Calculated properties

potassium bromide (KBr) (#221)
functional: GW (G0W0@LDA)
calculated band gap: 6.30 eV
measured: KBr (rock-salt, Fm-3m): band gap = 7.5 eV (approximate)

SnSi2O6 (#5)
functional: HSE06 hybrid DFT
calculated band gap: 5.20 eV

BiSbS3 (#8), on the lattice of BiSbSe3
functional: PBE+D3(BJ)
calculated band gap: 0.62 eV

AuCuPdGe (#216), at 5 GPa
functional: DFT-LDA
calculated band gap: 0.00 eV

cubic lead hafnium oxide (#221), started as Pm-3m
functional: HSE06 hybrid DFT
calculated band gap: 3.50 eV
measured: PbHfO3 (perovskite, Pbam): band gap = 3.4 eV (optical measurement)

Al4NiCu3 (#146)
functional: r²SCAN+rVV10
calculated band gap: 0.00 eV

diarsenic triselenide (As2Se3) (#12), on the lattice of As2Te3
functional: HSE06 hybrid DFT
calculated band gap: 0.65 eV
measured: unstrained As2Se3 (amorphous): optical gap = 1.8 eV (approximate)

ZrHf3O8 (#1), +0.5% biaxial strain in the (001) plane
functional: optB88-vdW
calculated band gap: 4.13 eV